DFT results

V2CO (space group R-3m) (-3% biaxial strain in the (0001) plane) was studied in SevenNet-l3i5 (machine-learned potential), where its volume equals 10 Å³/atom.

K2NaCl3 (space group I4/mmm) (-3% biaxial strain in the (001) plane) was studied in PBE, where its volume equals 28 Å³/atom.

Within PBEsol, 2H-AlP (at 3 gigapascals) is found to have a volume of 20 Å³/atom.

orthorhombic Co₂MoSi₂V (space group Pmn2₁) (-0.75% biaxial strain parallel to (001)) was studied in PET-MAD-S 1.6 (machine-learned potential), where its volume equals 12 Å³/atom.

trigonal As₂K₂S₆Sn (space group P3̄) was studied in PBE, where its volume equals 27 Å³/atom. As measured, it has a volume of 25.59 Å³/atom (293 K, diffraction).

orthorhombic Co₅Fe₃ (space group Pmm2) (uniaxially strained by +1.5% along [001]) was studied in EAM (force field), where its volume equals 11 Å³/atom.

Within r2SCAN, zinc-blende OZn (-1.5% biaxial strain parallel to (111)) is found to have a volume of 12 Å³/atom. When unstrained OZn (P63mc) is measured, the volume is 11.90 Å³/atom (293 K, diffraction).

Within PET-OMAD-S (machine-learned potential), rhombohedral CdSeTeZn (space group R3m) is found to have a volume of 28 Å³/atom.

Within LDA, CuAsH4 (space group Cmmm) is found to have a volume of 8 Å³/atom.

Within vdW-DF-C09, trigonal BiCoCuSn (space group P3m1) is found to have a volume of 19 Å³/atom.

Within PBEsol, trigonal HfN₆Nb₂Zr₃ (space group P3m1) (-0.5% biaxial strain parallel to (0001)) is found to have a volume of 11 Å³/atom.

hexagonal NbTe₄W (space group P6̄m2) was studied in optB88-vdW, where its volume equals 28 Å³/atom.